First-principles data

crystal  space group  system  lab value  method  remark  result
Al3Ga3N5As  Cm  biaxially strained by +1% in the (010) plane  -  PET-OMat-S (machine-learned potential)  -  volume 12.9 Å³/atom
TiZrPb2O6  Cm  -  -  HSE06 hybrid DFT  -  calculated smallest direct gap 3.897 eV
NaRbH4N2  Pm  external pressure of 3 GPa  -  GW (G0W0@PBEsol)  -  calculated smallest direct gap 3.898 eV
TiGeSi2O8  P3m1  external pressure of 15 GPa  -  r2SCAN meta-GGA  -  mean electron mass 0.94 m_e
CsCl-type MgLu  -  -  -  DFT (PBE)  -  density of states within about 0.2 eV of the Fermi level 1.099 states/eV per atom; mean Fermi velocity 3.984 10⁵ m/s; shear modulus (Hill average) 25.61 GPa; Young's modulus (Hill average) 64.61 GPa; elastic constant C11 57.89 GPa; elastic constant C12 38.77 GPa
In3AlP2Sb2  R3m  -  -  DFT (PBE)  -  lowest optical phonon at the zone centre (negative if imaginary) 22.64 cm⁻¹
W  Fm-3m  -  -  SCAN  doubtful: the cell is unstable against strain in DFT  elastic constant C11 44.21 GPa; elastic constant C12 459.7 GPa; elastic constant C44 -213.2 GPa
Pt5S7Se3  P3m1  P3m1 site ordering, fraction of unlike pairs = 20%  -  DFT (PBE)  -  density of states within about 0.4 eV of the Fermi level 0.160 states/eV per atom
NbPBr  P-6m2  -  -  PBE+D3(BJ)  -  lattice constant a 3.360 Å; lattice constant c 24.16 Å; density 5.729 g/cm³; mean distance to the nearest neighbour 2.552 Å
delafossite CuAlO2  R-3m  -  volume 10.04 Å³/atom (diffraction)  DFT (PBEsol)  -  volume 9.9 Å³/atom
Ca2H3NO6  P-62m  -  -  DFT (PBEsol)  -  static permittivity 10.7
VWS2Se2  P3m1  -  -  vdW-DF2  doubtful: it includes the strain energy of another functional's geometry  energy of formation -0.64 eV/atom